With r2SCAN+SOC, we obtain for WGeC$_{2}$ [P3m1, No. 156] (same cell size and shape as WSiC$_{2}$) a N(E) within ~0.2 eV of E$_{F}$ of 0.215 states/eV per atom and a ⟨v$_{F}$⟩ of 5.672 10⁵ m/s.

With PBEsol, we obtain for TiAgAl2 [P4/mmm] a N(E) within ~0.2 eV of E$_{F}$ of 0.560 states/eV per atom, a ⟨v$_{F}$⟩ of 3.754 10⁵ m/s, a G$_{Hill}$ of 50.24 GPa, a Young's modulus (Voigt–Reuss–Hill average) of 131.9 GPa, an elastic stiffness coefficient c$_{11}$ of 200.8 GPa and an elastic stiffness coefficient c$_{12}$ of 51.45 GPa.

With PBE, we obtain for alpha-tin (under 2 GPa pressure) a N(E) within ~0.2 eV of E$_{F}$ of 0.060 states/eV per atom.

With PBEsol, we obtain for CoPtNiAl3 [P4mm] (on the lattice of IrPtNiAl3) a N(E) within ~0.2 eV of E$_{F}$ of 0.495 states/eV per atom, a spin polarisation in the vicinity of the Fermi level of 9.22 %, a largest local spin magnetic moment μ$_{spin}$ of 0.384 Bohr magnetons, an orientationally averaged unscreened plasma frequency of 5.154 eV, an intraband plasma energy for polarisation parallel to the basal plane of 5.265 eV and a ħω_p,c of 4.925 eV.

With LDA, we obtain for CsCl-type CdLa [Pm$\bar{3}$m, No. 221] a N(E) within ~0.2 eV of E$_{F}$ of 1.250 states/eV per atom, a ⟨v$_{F}$⟩ of 3.504 10⁵ m/s, a G$_{Hill}$ of 17.91 GPa, a Young's modulus (Voigt–Reuss–Hill average) of 48.52 GPa, an elastic stiffness coefficient c$_{11}$ of 63.05 GPa and an elastic stiffness coefficient c$_{12}$ of 51.98 GPa.

Calculations on the hafnium molybdenum titanium nitride Hf$_{2}$MoTiN$_{4}$ [I4/mmm, No. 139] with optB86b-vdW yield a N(E) within ~0.2 eV of E$_{F}$ of 0.577 states/eV per atom.

With PBE, we obtain for OsO2 [P42/mnm] a N(E) within ~0.2 eV of E$_{F}$ of 0.497 states/eV per atom.

In experiments on MgB2 (P6/mmm), the plasma energy is 6.3 eV (roughly, along c, from the spectral weight below 1.7 eV, at room temperature, by ellipsometry and reflectivity, on a single crystal). With r²SCAN, we obtain for AlB2-type MgB2 [P6/mmm] (-0.5% uniaxial strain along [11-20]) a N(E) within ~0.2 eV of E$_{F}$ of 0.217 states/eV per atom, a ⟨v$_{F}$⟩ of 8.785 10⁵ m/s, an orientationally averaged unscreened plasma frequency of 7.120 eV, a product of resistivity and electron mean free path, averaged over directions of 9.223 10⁻¹⁶ Ω m², an energy relative to the unstrained structure of 0.291 meV atom⁻¹ and an axial stress under uniaxial loading (tensile positive) of -2.162 GPa.

Calculations on the lanthanum iridium silicide LaIrSi$_{3}$ [I4mm, No. 107] with PW91 yield a N(E) within ~0.2 eV of E$_{F}$ of 0.320 states/eV per atom.

With PBE, we obtain for rock-salt lanthanum phosphide (-0.75% strain applied along the [001] axis) a N(E) within ~0.2 eV of E$_{F}$ of 0.104 states/eV per atom.

Calculations on the cadmium copper sulfide CdCu$_{2}$S$_{2}$ [I4/mmm, No. 139] with PBE yield a N(E) within ~0.2 eV of E$_{F}$ of 0.378 states/eV per atom.

With LDA, we obtain for the silver indium germanide Ag$_{2}$InGe [P4/mmm, No. 123] a N(E) within ~0.2 eV of E$_{F}$ of 0.333 states/eV per atom and a ⟨v$_{F}$⟩ of 10.47 10⁵ m/s.

Calculations on B2 WMo [Pm-3m] with PBEsol yield a N(E) within ~0.2 eV of E$_{F}$ of 0.535 states/eV per atom, an orientationally averaged unscreened plasma frequency of 7.700 eV and a product of resistivity and electron mean free path, averaged over directions of 6.928 10⁻¹⁶ Ω m².

With AM05, we obtain for B2 rhodium aluminide [Pm$\bar{3}$m, No. 221] a N(E) within ~0.2 eV of E$_{F}$ of 0.263 states/eV per atom, a ⟨v$_{F}$⟩ of 5.740 10⁵ m/s, an orientationally averaged unscreened plasma frequency of 4.918 eV and a product of resistivity and electron mean free path, averaged over directions of 17.00 10⁻¹⁶ Ω m².

With PBEsol, we obtain for the palladium gold gallium antimonide PdAuGaSb [P3m1, No. 156] a N(E) within ~0.2 eV of E$_{F}$ of 0.341 states/eV per atom, a ⟨v$_{F}$⟩ of 8.461 10⁵ m/s, an orientationally averaged unscreened plasma frequency of 6.186 eV, an intraband plasma energy for polarisation parallel to the basal plane of 6.487 eV, a ħω_p,c of 5.537 eV and a product of resistivity and electron mean free path, averaged over directions of 12.41 10⁻¹⁶ Ω m².

Calculations on B2 HfRu [Pm$\bar{3}$m, No. 221] with PBE yield a N(E) within ~0.2 eV of E$_{F}$ of 0.250 states/eV per atom and a ⟨v$_{F}$⟩ of 6.751 10⁵ m/s.

Calculations on intermetallic NiAgAl [I4mm, No. 107] with PW91 yield a N(E) within ~0.2 eV of E$_{F}$ of 0.396 states/eV per atom and a ⟨v$_{F}$⟩ of 7.214 10⁵ m/s.

With LDA, we obtain for rhombohedral antimony (under 0.5 GPa pressure) (remark: doubtful) a N(E) within ~0.2 eV of E$_{F}$ of 0.070 states/eV per atom.

With PBEsol+D3(BJ), we obtain for intermetallic SrZn$_{5}$ [P6/mmm, No. 191] a N(E) within ~0.2 eV of E$_{F}$ of 0.356 states/eV per atom.

Calculations on intermetallic TiRu$_{3}$ [I4/mmm, No. 139] (same cell size and shape as TiAl$_{3}$) with PBEsol yield a N(E) within ~0.2 eV of E$_{F}$ of 1.343 states/eV per atom, a ⟨v$_{F}$⟩ of 2.995 10⁵ m/s, an orientationally averaged unscreened plasma frequency of 5.277 eV, an intraband plasma energy for polarisation parallel to the basal plane of 5.294 eV, a ħω_p,c of 5.242 eV and a product of resistivity and electron mean free path, averaged over directions of 6.949 10⁻¹⁶ Ω m².

Calculations on InTi$_{2}$C MAX phase (under biaxial strain of +2% in the (0001) plane) with r²SCAN yield a N(E) within ~0.2 eV of E$_{F}$ of 0.298 states/eV per atom, an energy relative to the unstrained structure of 12.59 meV atom⁻¹ and a mean in-plane normal stress in the tension-positive convention of 6.478 GPa.

With rev-vdW-DF2, we obtain for rock-salt zirconium monocarbide a N(E) within ~0.2 eV of E$_{F}$ of 0.152 states/eV per atom and a ⟨v$_{F}$⟩ of 5.658 10⁵ m/s.

With LAK, we obtain for hcp rhenium a N(E) within ~0.2 eV of E$_{F}$ of 0.765 states/eV per atom and a ⟨v$_{F}$⟩ of 5.659 10⁵ m/s.

Calculations on hcp scandium [P6$_{3}$/mmc, No. 194] (under 4.5 GPa pressure) with PBE yield a N(E) within ~0.2 eV of E$_{F}$ of 1.879 states/eV per atom, a ⟨v$_{F}$⟩ of 2.422 10⁵ m/s, an orientationally averaged unscreened plasma frequency of 4.064 eV, an intraband plasma energy for polarisation parallel to the basal plane of 3.308 eV, a ħω_p,c of 5.259 eV and a product of resistivity and electron mean free path, averaged over directions of 8.458 10⁻¹⁶ Ω m².

With PBE, we obtain for lutetium [P6$_{3}$/mmc, No. 194] a N(E) within ~0.2 eV of E$_{F}$ of 1.716 states/eV per atom and a ⟨v$_{F}$⟩ of 2.989 10⁵ m/s.

Calculations on L12 Co$_{3}$Ta [Pm$\bar{3}$m, No. 221] (uniaxial [001] strain of +2%, laterally clamped) with revPBE yield a N(E) within ~0.2 eV of E$_{F}$ of 0.953 states/eV per atom and a ⟨v$_{F}$⟩ of 2.537 10⁵ m/s.

Calculations on Zr$_{2}$Nb$_{2}$CN [P4mm, No. 99] (same cell size and shape as Nb$_{2}$W$_{2}$CN) with PBE yield a N(E) within ~0.2 eV of E$_{F}$ of 0.715 states/eV per atom.

Calculations on intermetallic LaRuGa [P4/nmm, No. 129] with PBE yield a N(E) within ~0.2 eV of E$_{F}$ of 0.453 states/eV per atom.

Calculations on cadmium(II) oxide [Fm$\bar{3}$m, No. 225] (+0.8% strain applied along the [111] axis) with PBE yield a N(E) within ~0.2 eV of E$_{F}$ of 0.040 states/eV per atom.

As measured, unstrained Pt (Fm-3m) has a plasma energy of 6.6 eV (300 K, infrared Drude fit). Calculations on face-centered cubic platinum (-1.6% strain applied along the [110] axis) with LDA yield a N(E) within ~0.2 eV of E$_{F}$ of 1.728 states/eV per atom, a ⟨v$_{F}$⟩ of 4.468 10⁵ m/s, an orientationally averaged unscreened plasma frequency of 9.095 eV, a product of resistivity and electron mean free path, averaged over directions of 3.412 10⁻¹⁶ Ω m², an energy relative to the unstrained structure of 2.433 meV atom⁻¹ and an axial stress under uniaxial loading (tensile positive) of -3.854 GPa.

Calculations on Pd3Pb [Pm-3m] with vdW-DF (remark: doubtful: the average over energy may be far from the value at the Fermi level itself, and can even change the other way) yield a N(E) within ~0.2 eV of E$_{F}$ of 0.342 states/eV per atom.

Calculations on nickel monoboride [Cmcm, No. 63] (under 9 GPa pressure) with LDA (VWN) yield a N(E) within ~0.2 eV of E$_{F}$ of 0.270 states/eV per atom and a ⟨v$_{F}$⟩ of 4.941 10⁵ m/s.